When half-Heusler YbNiSb is calculated with r2SCAN+rVV10 (remark: the magnetic order is undecided), the maximum local magnetic moment is 0.52 Bohr magnetons, the magnetic polarization J is 0.00 T and the magnitude of the spin polarization at the Fermi level is 0.00 %.
We ran GGA-PBEsol on La2Ni (Pnma) and found that its formation enthalpy is -0.20 eV per atom.
We ran r²SCAN on the (11-22) surface of YZrNi8B2 (P6/mmm) (no spin) and found that its surface formation energy is 2.24 J/m^2.
When monoclinic Cs2AsTe3 (#14) is calculated with G0W0@r2SCAN (with r2SCAN's spin-orbit coupling added), the smallest direct bandgap in single-shot GW (G₀W₀) with spin–orbit effects is 1.83 eV and the theoretical G₀W₀+SOC gap difference E_g(direct) − E_g(fundamental) is 0.09 eV.
When trigonal MgBe2As2 (#164) is calculated with r²SCAN, the density ρ is 4.02 g/cc, the decomposition energy (negative if stable) is -55 meV per atom and the atomization energy per atom is 3.45 eV per atom.
We ran r²SCAN on orthorhombic Rb2O2 (#71) and found that its density ρ is 3.81 g/cc, its decomposition energy (negative if stable) is -93 meV per atom and its atomization energy per atom is 2.92 eV per atom. Experiment gives Rb2O2 (Immm) a density of 3.65 g/cm³ (orthorhombic).
We ran r2SCAN+rVV10 on Th5Os2 (C2/c) and found that its formation enthalpy is -0.25 eV per atom.
When orthorhombic BaY2O4 (#62) is calculated with r2SCAN (on a learned potential's structures, which DFT didn't relax again where its forces were small, with any size correction from that potential's own relaxations), the interstitial Cu migration barrier along the lowest-energy path is 0.944 eV.
When rhombohedral Rb2Zn3F8 (0001) (#166) is calculated with r2SCAN+rVV10, the ionization potential is 4.52 eV.
We ran r2SCAN+U on CaBi16Ni7O48 (C2/m) and found that its formation enthalpy is -1.12 eV per atom.
We ran r²SCAN on hexagonal LiNi6Ga6 (10-10) (#191) (no spin) and found that its surface formation energy is 1.55 J/m^2.
We ran r²SCAN on tetragonal TiCuGa2 (#123) and found that its formation enthalpy is -0.40 eV per atom.
We ran r2SCAN+rVV10 on the (10-1) surface of P4O6 (P21/m) and found that its ionization potential is 6.76 eV.
We ran r²SCAN on monoclinic Hf2Co3Ni4 (001) (#12) (remark: on (001), with the saddle 0.32 eV below the gas) and found that its activation barrier E_a for dissociative adsorption of H2O(g) calculated with the r2SCAN functional is 0.00 eV.
When tetragonal KBa4Sb3O (#140) is calculated with r2SCAN+rVV10, the bulk elastic modulus is 29 GPa.
We ran r²SCAN on the (105) surface of RuRh2 (I4/mmm) and found that its surface formation energy is 2.65 J/m^2.
When orthorhombic Fe14ZnGe (#65) is calculated with r²SCAN, the maximum local magnetic moment is 2.85 Bohr magnetons, the magnetic polarization J is 2.23 T, the magnitude of the spin polarization at the Fermi level is 33 % and the E(lowest non-FM order) − E(FM) is 53 meV per magnetic atom.
We ran r2SCAN+rVV10 on trigonal Mn2ZrSe6 (#164) and found that its bulk elastic modulus is 36 GPa.
When orthorhombic MgV2O5 (#63) is calculated with r2SCAN+rVV10, the shear modulus of elasticity is 40 GPa and the Young modulus is 108 GPa.
When hexagonal NdPdZn (#189) is calculated with r²SCAN, the shear modulus of elasticity is 28 GPa and the Young modulus is 77 GPa.
When orthorhombic Li2Co3B2 (#55) is calculated with r²SCAN, the formation enthalpy is -0.13 eV per atom.
We ran r²SCAN on tetragonal Hg3BeS4 (#121) and found that its density ρ is 6.84 g/cc, its decomposition energy (negative if stable) is 50 meV per atom and its atomization energy per atom is 2.56 eV per atom.
When monoclinic NiRhP6 (10-1) (#12) is calculated with RPBE, the RPBE adsorption energy of N is 0.26 eV.
We ran r²SCAN on ScCoGe (Pnma) and found that its mean atomic volume is 15.4 Å3/atom.
When Sc2TaN3 (Pnma) is calculated with r2SCAN+rVV10, the formation enthalpy is -1.97 eV per atom.
We ran r²SCAN on orthorhombic CdTi2O5 (023) (#63) and found that its surface formation energy is 0.77 J/m^2.
We ran r²SCAN on the (311) surface of CaLaGa3O7 (Cmm2) and found that its surface formation energy is 1.14 J/m^2.
We ran r2SCAN+U+rVV10 on triclinic CuWO4 and found that its bulk elastic modulus is 139 GPa. In experiments on it, the bulk modulus is 139 GPa (triclinic cuproscheelite, high-pressure powder x-ray diffraction).
When 1T-PtSe2 (#164) is calculated with vdW-DF-cx, the formation enthalpy is -0.38 eV per atom.
When the (101) surface of Cu2AlBSe4 (I-4) is calculated with HSE06, as a correction to r2SCAN+rVV10, the ionisation potential at the HSE06 level is 5.75 eV and the electron affinity (EA) from the HSE06 hybrid functional is 3.12 eV.
When Sc2TiO5 (Cmc21) is calculated with r2SCAN+rVV10, the formation enthalpy is -3.71 eV per atom.
When orthorhombic Mn6CoRu (#65) is calculated with r²SCAN, the maximum local magnetic moment is 3.64 Bohr magnetons, the magnetic polarization J is 0.96 T, the magnitude of the spin polarization at the Fermi level is 3 % and the E(lowest non-FM order) − E(FM) is -286 meV per magnetic atom.